First-principles data

## CaIn2SiO6 (space group Cc), at 4 GPa
GGA-PBEsol results
volume: 12.5 Å³/atom

## SrB6 (space group Pm-3m), -0.75% uniaxial strain along [110]
r²SCAN+D3(BJ) results
volume: 10.4 Å³/atom

## C10H12Sb2O4 (space group P-1)
rVV10 results
volume: 11.5 Å³/atom

## Pt2CoAl3 (space group P4/mmm)
MACE-MPA-0 (machine-learned potential) results
volume: 13.6 Å³/atom

## UReB3 (space group P63/mmc), +1.6% uniaxial strain along [11-20]
HSE06 hybrid DFT results
volume: 11.2 Å³/atom
observed: unstrained UReB3 (P63/mmc): volume = 11.40 Å³/atom (diffraction)

## SrSb2 (space group P21/m)
PET-OMAD-S (machine-learned potential) results
volume: 30.3 Å³/atom

## diamond cubic Sn
OFR2 results
volume: 34.4 Å³/atom
observed: volume = 34.19 Å³/atom (diffraction)

## C6H12N2PdS4 (space group P-1), at 6 GPa
r²SCAN+D3(BJ) results
volume: 8.8 Å³/atom

## Kr (space group Fm-3m), +3% biaxial strain in the (111) plane
rVV10 results
volume: 44.0 Å³/atom

## NaBaAgHfS4 (space group I-4)
HSE06 hybrid DFT results
volume: 26.0 Å³/atom

## Co4PdCu (space group P-6)
GGA-PBEsol results
volume: 11.3 Å³/atom

## CaLaAg2Pb2 (space group P-3m1)
DFT-LDA results
volume: 24.6 Å³/atom

## HgCdSSe (space group Cm)
GGA-PBEsol results
volume: 26.8 Å³/atom

## ordered Hf0.5Zr0.5O2 (space group Cmmm)
GGA-PBEsol results
volume: 12.5 Å³/atom

## Ti3Co4Pt (space group R-3m)
rMS-RPBEl results
volume: 12.7 Å³/atom

## Tl2AsBi (space group I-42d)
r2SCAN meta-GGA results
volume: 35.6 Å³/atom

## Pb2CdSnS4 (space group P4mm), +1% biaxial strain in the (001) plane
PET-OMat-S (machine-learned potential) results
volume: 25.6 Å³/atom

## Pd5AuIn4 (space group Immm)
GGA-PBEsol results
volume: 18.5 Å³/atom

## BaCaSr2Zn2Bi4 (space group Cm), -1.5% biaxial strain in the (001) plane
PET-OMat-S (machine-learned potential) results
volume: 34.4 Å³/atom

## InGaO3 II
r2SCAN meta-GGA results
volume: 11.6 Å³/atom
observed: volume = 11.42 Å³/atom (diffraction)

## Ta3W3Mo2 (space group Immm), -1.2% uniaxial strain along [001]
HISS results
volume: 16.3 Å³/atom

## 413 MAX phase Ti4AlN3, +1% biaxial strain in the (10-10) plane
r2SCAN meta-GGA results
volume: 11.4 Å³/atom
observed: unstrained Ti4AlN3 (P63/mmc): volume = 11.33 Å³/atom (diffraction)

## BaTiP2 (space group Cmcm)
PET-OMAD-S (machine-learned potential) results
volume: 23.1 Å³/atom

## Ru2CuAl6 (space group C2/c), -1.5% uniaxial strain along [010]
HSE06 hybrid DFT results
remark: doubtful: the cells may differ in a second way, such as a distortion that only some of them made, so their differences needn't come from the stated change
volume: 16.5 Å³/atom

## ordered Mg0.2Hg0.8S (space group P3m1), -2% uniaxial strain along [1-100]
r2SCAN meta-GGA results
volume: 25.3 Å³/atom

## Ru3Pd3Al5Sn (space group Cmm2), +0.5% biaxial strain in the (001) plane
MACE-MPA-0 (machine-learned potential) results
volume: 14.6 Å³/atom

## Sr2ZnO2Cl2 (space group C2/m)
SevenNet-l3i5 (machine-learned potential) results
volume: 21.2 Å³/atom

## Cu4Zn2SiGeO4Te4 (space group Amm2)
MACE-MPA-0 (machine-learned potential) results
remark: doubtful: it relaxed to a cell whose proportions differ from the given one's by over 8%
volume: 18.6 Å³/atom

## SnPbGe2 (space group Pmc21)
r2SCAN meta-GGA results
volume: 30.2 Å³/atom

## Mo2W2PdPt7 (space group Pmm2)
PET-OMat-S (machine-learned potential) results
volume: 15.4 Å³/atom

## HgInPTe (space group R3m)
r2SCAN meta-GGA results
volume: 30.1 Å³/atom

## chalcopyrite AgGaS2 (space group I-42d)
GGA-PBEsol results
volume: 21.2 Å³/atom
observed: volume = 21.15 Å³/atom (diffraction)